DFT results

According to DFT (r2SCAN), SrCaF4 (R-3m) has an E_hull of 15 meV atom⁻¹, a cohesive energy per atom of 5.46 eV atom⁻¹ and a volumetric mass density of 3.81 g/cm³.
According to r2SCAN+U and r2SCAN, In2 O4 W1 (P-3m1) has a Tr(ε_∞)/3 of 4.98.
At the DFT (r2SCAN) level, zincblende cadmium monosulfide (F-43m) (remark: without LO-TO splitting) shows a highest phonon wavenumber at q = 0 (without LO–TO splitting) of 228 cm^-1. Experiment gives CdS (F-43m) a highest zone-centre phonon of 246 cm⁻¹ (film, 4.1 nm, 100 K, in situ resonant Raman).
According to r2SCAN with spin–orbit coupling, electrons in the conduction band of Al4 As2 O9 (Pbam) has a Seebeck coefficient at 600 K and a carrier concentration of 1e+18 cm⁻³ of -567 μV/K, a Seebeck coefficient at 600 K and a carrier concentration of 1e+19 cm⁻³ of -370 μV/K, a Seebeck coefficient at 600 K and a carrier concentration of 1e+20 cm⁻³ of -184 μV/K and a Seebeck coefficient at 600 K and a carrier concentration of 1e+21 cm⁻³ of -58 μV/K.
According to r2SCAN+U, BaV10O15 (Cmce) has a net magnetic moment μ of 0.0 Bohr magnetons per atom.
At the HSE06 with spin–orbit coupling level, p-type transport in In1 La2 O6 Y1 (P2_1/c) shows a Seebeck coefficient at 300 K and a carrier concentration of 1e+18 cm⁻³ of 615 μV/K, a Seebeck coefficient at 300 K and a carrier concentration of 1e+19 cm⁻³ of 420 μV/K, a Seebeck coefficient at 300 K and a carrier concentration of 1e+20 cm⁻³ of 253 μV/K and a Seebeck coefficient at 300 K and a carrier concentration of 1e+21 cm⁻³ of 125 μV/K.
At the r2SCAN+rVV10 level, Ag1 Sr1 Te3 Y1 (P2_1/m) (T/K = 300) shows a force from third-order IFCs as % of that from second-order IFCs at classical thermal displacements of 22, a 100 × τ_4ph⁻¹/τ_total⁻¹ for heat-carrying modes of 10 and a percent of lattice heat conduction due to interband phonon tunneling of 13.
At the r2SCAN+U level, nickel(II) stannate (NiSnO3) (R3c) shows a Δa/a_0 in percent at a ΔV/V_0 of 1% of 0.30 and a percentage lattice strain Δc/c at 1% volume dilatation of 0.41.
At the DFT (r2SCAN) level, Bi1 Li1 O4 Pd2 (P4/nmm) (T/K = 300) shows a κ_L along a in a single 100 nm grain of 8.0 W/m·K, a grain-interior phonon thermal conductivity parallel to b at 100 nm grain size of 8.0 W/m·K and a κ_L along c in a single 100 nm grain of 3.0 W/m·K.
According to r2SCAN+rVV10, Ga2 Se2 Te2 Zn1 (P1) (T/K = 600) has a phonon frequency below which 50% of the heat is carried of 35 cm^-1 and a phonon frequency below which 90% of the heat is carried of 68 cm^-1.
According to r2SCAN with spin–orbit coupling, Ag6 F2 S1 Se1 (P1) (remark: The undoped crystal's own electrons and holes change the coefficient by 10 μV/K or more up to 10¹⁸ per cm³ at 600 K and up to 10¹⁹ at 900 K, and the second set's often at heavier doping and lower temperature too. Those values, of which some even have their sign reversed, hang on the gap, and on giving electrons and holes the same relaxation time. r2SCAN usually makes a gap too narrow. HSE06 gives these bands a gap of 1.28 eV) has an undoped Seebeck coefficient along the best-conducting direction at 600 K of -140 μV/K, an undoped Seebeck coefficient along the best-conducting direction at 900 K of -162 μV/K, an undoped Seebeck coefficient along the second-best conducting direction at 600 K of -248 μV/K, an undoped Seebeck coefficient along the second-best conducting direction at 900 K of -213 μV/K, an undoped Seebeck coefficient along the third-best conducting direction at 600 K of -463 μV/K and an undoped Seebeck coefficient along the third-best conducting direction at 900 K of -282 μV/K.
According to DFT (r2SCAN), TaMnCoAl (F-43m) has a maximum phonon frequency of 388 cm^-1, a highest LO phonon frequency at Γ of 382 cm^-1, a ⟨ω_ph⟩ of 247 cm^-1, a Debye characteristic temperature from the first moment of the phonon spectrum of 474 K, a widest phononic band gap of 34 cm^-1 and a zero-point energy of 46.0 meV atom⁻¹.
At the DFT (r2SCAN) level, germanium triphosphide (GeP3) (R-3m) shows an electrical resistivity along the a axis at 300 K of 29 μΩ cm and an electrical resistivity along the c axis at 300 K of 14 μΩ cm.
At the DFT (r2SCAN) level, Cd1 Mg4 S5 (P3m1) (T/K = 300) shows a median mean free path (MFP) of heat-conducting phonons of 40 nm, a median group velocity of heat-carrying phonons of 2.5 km s⁻¹ and a median phonon scattering time for heat-carrying modes of 15 ps.
According to DFT (r2SCAN), Be1 Cd1 O2 (Pna2_1) (T/K = 600) has a median mean free path (MFP) of heat-conducting phonons of 22 nm, a median group velocity of heat-carrying phonons of 2.5 km s⁻¹ and a median phonon scattering time for heat-carrying modes of 8.6 ps.
According to r2SCAN and HSE06, GaRuF6 (R-3) has a static relative permittivity of 5.